Calculated properties

1. Y3Mg2Ni2 [Cmmm]: r2SCAN maximum integrated spin magnetization within an atomic sphere 0.17 Bohr magnetons
2. Y-211 (Y211): r2SCAN+U maximum integrated spin magnetization within an atomic sphere 0.65 Bohr magnetons, total energy of the lowest non-AM ordering minus that of the lowest AM ordering -2.1 meV per magnetic atom; vs lab value: ordered moment = 0.55 μB (orthorhombic Pnma, for Cu, neutron diffraction)
3. CaCuO2 [No. 65]: r2SCAN+U maximum integrated spin magnetization within an atomic sphere 0.59 Bohr magnetons; vs lab value: CaCuO2 (P4/mmm): ordered moment = 0.51 μB (for Cu)
4. TlNiCl3 [No. 194]: r2SCAN+U maximum integrated spin magnetization within an atomic sphere 1.66 Bohr magnetons, total energy of the lowest non-AM ordering minus that of the lowest AM ordering -1.0 meV per magnetic atom